Computed values

| formula | space group | system | method | remark | result | expt. |
|---|---|---|---|---|---|---|
| WSc2N4 | Fddd, #70 | - | HISS | - | calculated bandgap 2.29 eV | - |
| Ga4NP2As | Cm, #8 | +2.4% biaxial strain in the (001) plane | hybrid DFT (HSE06) | - | calculated lowest direct bandgap 0.493 eV | - |
| Sn2CuCa3 | P4/mmm, #123 | - | r2SCAN+SOC | - | density of states N(E) averaged over approximately EF ± 0.2 eV 0.446 states/eV per atom | - |
| PtZr3S4Se2Te2 | P1, #1 | - | PET-OMat-S+D3(BJ) (machine-learned potential) | - | lowest zone-centre optic mode frequency (negative when imaginary) 40.53 cm^-1 | - |
| FeGa2Te4 | P-42m | -3.6% uniaxial strain along [001], other dimensions held | WC | not the ground state | magnetization M 0.56 Bohr magnetons per atom | - |
| Pt2NbTa | C2/m, #12 | +2.4% biaxial strain in the (001) plane, other dimensions held | PET-MAD-S 1.6 (machine-learned potential) | - | energy relative to the unstrained structure 29.40 meV per atom; mean in-plane stress σ∥ (positive = tensile) 11.39 GPa | - |
| InAl5As3Sb3 | P3m1 | - | DFT (LDA) | - | calculated lowest direct bandgap 0.256 eV | - |
| BP | P-6m2, #187 | - | rVV10 | - | lowest zone-centre optic mode frequency (negative when imaginary) 36.57 cm^-1 | - |
| RuMoBaAs2 | I-4m2, #119 | - | SevenNet-0 (machine-learned potential) | - | Hill-averaged shear modulus GH 18.48 GPa; aggregate Young's modulus Y (VRH) 50.37 GPa; C11 93.97 GPa; C12 73.42 GPa; C13 43.53 GPa; C33 66.96 GPa | - |
| In2LuKBr6 | R3, #146 | - | hybrid DFT (HSE06) | - | Debye temperature from elastic constants 90.03 K | - |
| BaHfAs2O8 | P-3 | - | hybrid DFT (HSE06) | - | formation energy from the elements -2.35 eV per atom | - |
| CaO2 | Immm, #71 | - | DFT (LDA) | - | lowest zone-centre optic mode frequency (negative when imaginary) 238.4 cm^-1; average high-frequency dielectric constant 3.357; orientationally averaged refractive index in the long-wavelength limit 1.832 | CaO2 (tetragonal, I4/mmm): refractive index = 1.895 (at 589 nm) |
| coesite (SiO2) | - | +1.2% biaxial strain in the (100) plane | BKS (force field) | - | energy relative to the unstrained structure 2.316 meV per atom; mean in-plane stress σ∥ (positive = tensile) 2.647 GPa | - |
| GaAl2B2N5 | R3m | - | v2-sregTM | - | me* 0.42 m₀ | - |
| Ga2I3Br | C2, #5 | - | rVV10 | - | formation energy from the elements -0.81 eV per atom | - |
| TlKS | P3m1, #156 | - | hybrid DFT (HSE06) | - | me* 0.29 m₀ | - |
| PtK2F6 | Fm-3m, #225 | - | PET-MAD-S 1.6 (machine-learned potential) | - | atomic volume 15.5 Å3/atom | PtK2F6 (P-3m1): volume = 14.81 Å³/atom (diffraction) |
| IrLa2Ca | R3m, #160 | at 2 GPa | hybrid DFT (HSE06) | without LO-TO splitting | highest optical phonon frequency at Γ 142 cm^-1 | - |
| PbLi2S3 | Imm2, #44 | - | PET-MAD-S 1.6 (machine-learned potential) | - | B0 32 GPa | - |
| MgTiNi2 | Fm-3m | on the lattice of MgZrNi2 | DFT-PBEsol | - | magnetization M 0.00 Bohr magnetons per atom | - |
| CdGeBr6 | R-3 | on the lattice of CdSiBr6 | DFT (r2SCAN) | doubtful | static εr 16.1 | - |
| Ga3B4As7 | R3m | - | DSH | - | calculated lowest direct bandgap 1.026 eV | - |
| Na2K3RbSb2 | P3m1, #156 | - | MACE-MPA-0 (machine-learned potential) | - | atomic volume 39.4 Å3/atom | - |
| In2Zn5S8 | I-4m2, #119 | - | r2SCAN+D3(BJ)-ATM | - | directionally averaged hole effective mass (harmonic mean) 0.581 m₀ | - |
| WBi2O6 | Aea2, #41 | -0.75% uniaxial strain along [010] | DFT (r2SCAN) | doubtful: two programs disagree under PBEsol | calculated lowest direct bandgap 2.512 eV | - |
| V4Ta2CN2 | C2, #5 | - | hybrid DFT (HSE06) | doubtful: it includes the strain energy of another functional's geometry | formation energy from the elements -0.90 eV per atom | - |
| SnAgAu | P4/nmm, #129 | - | HSEsol | - | density of states N(E) averaged over approximately EF ± 0.2 eV 0.280 states/eV per atom | - |
| Sr3VAsO8 | R3m | - | hybrid DFT (HSE06) | - | formation energy from the elements -2.66 eV per atom | - |
| Ni2CuPb | I4/mmm | - | DFT-PBEsol | - | formation energy from the elements 0.14 eV per atom | - |
| Zr2N2O | I4/mmm, #139 | -0.8% biaxial strain in the (001) plane | DFT-PBEsol | - | atomic volume 17.4 Å3/atom | - |
| Mg3BeTe4 | I-42m, #121 | - | DFT-PBEsol | - | Debye temperature from elastic constants 210.0 K | - |
| GaZr2N | R-3m, #166 | - | hybrid DFT (HSE06) | - | calculated bandgap 0.00 eV | - |